First-principles data

1. Cu2GaAlSeS3 (space group P1): r2SCAN meta-GGA ΔHf -0.80 eV atom⁻¹
2. cubic AlC₄Ta₃ (space group Pm-3m): r2SCAN meta-GGA ΔHf -0.46 eV atom⁻¹
3. Ga2Sn2Se5 (space group Pna21): r2SCAN meta-GGA ΔHf -0.60 eV atom⁻¹
4. tetragonal AgBa₂F₈La (space group I4/mmm): r2SCAN meta-GGA ΔHf -3.76 eV atom⁻¹
5. tetragonal Ag₂GeTe₄Zn (space group I-4): r2SCAN+rVV10 ΔHf -0.18 eV atom⁻¹
6. tetragonal Se₃SnTl₄ (space group I4/mcm): r2SCAN+rVV10 ΔHf -0.41 eV atom⁻¹
7. tetragonal As₂Ba₂O₂Zn₃ (space group I4/mmm): r2SCAN meta-GGA ΔHf -1.47 eV atom⁻¹
8. cubic AgAu₇ (space group Fm-3m): r2SCAN meta-GGA ΔHf -0.03 eV atom⁻¹
9. orthorhombic AsBaPd₃ (space group Imma): r2SCAN meta-GGA ΔHf -0.72 eV atom⁻¹
10. yuanjiangite (AuSn): rev-vdW-DF2 ΔHf -0.18 eV atom⁻¹; vs observed: formation enthalpy -30.5 kJ/mol (at 273 K, by metal solution calorimetry)
11. hexagonal Cu₂Rh₃Sb (space group P-62m): r2SCAN meta-GGA ΔHf -0.11 eV atom⁻¹
12. orthorhombic Sb₂Sc₃Se (space group Immm): r2SCAN meta-GGA ΔHf -1.34 eV atom⁻¹
13. monoclinic Al₂Te₃ (space group Cc): r2SCAN+rVV10 ΔHf -0.53 eV atom⁻¹; vs observed: Al2Te3 (phase not stated): formation enthalpy -78 kcal/mol, or -0.676 eV/atom (298 K, combustion microbomb calorimetry)
14. ZrTi3Ge2 (space group I4mm): r2SCAN meta-GGA ΔHf -0.72 eV atom⁻¹
15. cubic Ir₇Lu (space group Fm-3m): r2SCAN meta-GGA ΔHf -0.30 eV atom⁻¹
16. marcasite-type FeP₂ (space group Pnnm): r2SCAN meta-GGA ΔHf -0.43 eV atom⁻¹; vs observed: formation enthalpy -46 kcal/mol, or -0.665 eV/atom (298 K)